{"formula": "Y4Hf3Ti3O18", "sg": "Cm", "xc": "r²SCAN+rVV10", "calculated Eg^dir [eV]": 3.010}
{"formula": "C14H12O8S4", "sg": "P-1", "case": "+1.2% uniaxial strain along [100]", "xc": "GW (G0W0 from r²SCAN)", "calculated Eg^dir [eV]": 2.962}
{"formula": "C₃H₃BrN₂O₃", "sg": "P2₁/m", "xc": "LC-ωPBE", "calculated Eg^dir [eV]": 9.578}
{"formula": "C₁₀H₆Se₂", "sg": "P1̄", "case": "at 0.5 GPa", "xc": "r²SCAN+D3(BJ)-ATM", "calculated Eg^dir [eV]": 2.406}
{"formula": "Ba₄AsTe₂I", "sg": "I4/mmm", "case": "fixed Ba₄SbTe₂I cell", "xc": "evGW@r²SCAN", "calculated Eg^dir [eV]": 2.131}
{"formula": "K3Mg2F7", "sg": "I4/mmm", "case": "-3% biaxial strain in the (001) plane", "xc": "r²SCAN0", "calculated Eg^dir [eV]": 10.73}
{"formula": "CaSr₃Se₄", "sg": "Pm3̄m", "case": "[110]–[001] shear strain: +1.12%", "xc": "HSE06@PBE", "calculated Eg^dir [eV]": 3.064}
{"formula": "hawleyite (CdS)", "case": "[110]–[001] shear strain: +1.5%", "xc": "DD-RSH-CAM", "calculated Eg^dir [eV]": 2.568, "measured": "unstrained CdS (sphalerite, F-43m): band gap = 2.42 eV (298 K)"}
{"formula": "PbSr₂Ba₃O₆", "sg": "C2", "xc": "DFT (PBEsol)", "calculated Eg^dir [eV]": 2.634}
{"formula": "Be₅Cd₃S₄Se₄", "sg": "P3m1", "xc": "sX-LDA", "calculated Eg^dir [eV]": 1.363}
{"formula": "C₈H₆Br₂N₂", "sg": "Pca2₁", "xc": "HSE06+D3", "calculated Eg^dir [eV]": 4.101, "hole effective mass mh* harmonically averaged over directions [m_e]": 2.023}
{"formula": "LaInS2", "sg": "R-3m", "case": "-3% biaxial strain in the (0001) plane", "xc": "HSE06 hybrid DFT", "calculated Eg^dir [eV]": 2.510, "hole effective mass mh* harmonically averaged over directions [m_e]": 0.343, "elastic strain energy [meV/atom]": 13.48, "avg. in-plane stress (+ = tension) [GPa]": -2.401}
{"formula": "Al₃GaIn₃P₇", "sg": "R3m", "case": "(0001) in-plane biaxial strain of +2%, no out-of-plane cell relaxation", "xc": "HSE06 hybrid DFT", "calculated Eg^dir [eV]": 1.825, "elastic strain energy [meV/atom]": 10.24, "avg. in-plane stress (+ = tension) [GPa]": 3.575}
{"formula": "W₂ZrO₈", "sg": "P3̄m1", "xc": "DFT-LDA", "calculated Eg^dir [eV]": 3.510, "measured": "W2ZrO8 (P213): band gap = 4.0 eV (powder)"}
{"formula": "P₄S₉", "sg": "P2₁/c", "case": "uniaxial [100] strain of +2%, laterally clamped", "xc": "HSE06+D3(BJ)", "calculated Eg^dir [eV]": 3.561}
{"formula": "4H-SiC", "sg": "P6₃mc", "case": "P63mc starting geometry (form 2)", "xc": "GFN1-xTB (tight binding)", "calculated Eg^dir [eV]": 3.118, "measured": "SiC (cubic, F-43m): smallest direct gap = 6.0 eV (300 K)"}
{"formula": "In2Al4As3P3", "sg": "P3m1", "case": "+1.5% biaxial strain in the (0001) plane, other dimensions held", "xc": "GLLB-SC", "calculated Eg^dir [eV]": 1.958}
{"formula": "PbB₂ZrO₆", "sg": "R3̄", "xc": "HSE06 hybrid DFT", "calculated Eg^dir [eV]": 5.589, "hole effective mass mh* harmonically averaged over directions [m_e]": 1.669}
{"formula": "AgLi₂F₃", "sg": "P3̄m1", "xc": "HSE06 hybrid DFT", "calculated Eg^dir [eV]": 4.292, "hole effective mass mh* harmonically averaged over directions [m_e]": 2.785}
{"formula": "IrSeBr", "sg": "Pmmn", "case": "fixed IrSBr cell", "xc": "HISS", "calculated Eg^dir [eV]": 1.648}
{"formula": "SnTeS₄", "sg": "P1̄", "xc": "HSE06+D3(BJ)", "calculated Eg^dir [eV]": 1.513}
{"formula": "Pb2Sn2HgS5", "sg": "Cm", "case": "+1.5% biaxial strain in the (001) plane", "xc": "GLLB-SC", "calculated Eg^dir [eV]": 1.272}
{"formula": "MgSr₄O₅", "sg": "I4/mmm", "xc": "OFR2", "calculated Eg^dir [eV]": 3.235}
{"formula": "beta-InSe", "case": "[11̄00]–[112̄0] shear strain: +3.6%", "xc": "HSE06+D3", "calculated Eg^dir [eV]": 1.262, "elastic strain energy [meV/atom]": 2.907, "shear stress component [GPa]": 0.848, "measured": "InSe (P63/mmc): band gap = 1.34 eV (as the energy of the lowest free exciton, at 17 K, by optical absorption, on a single crystal)"}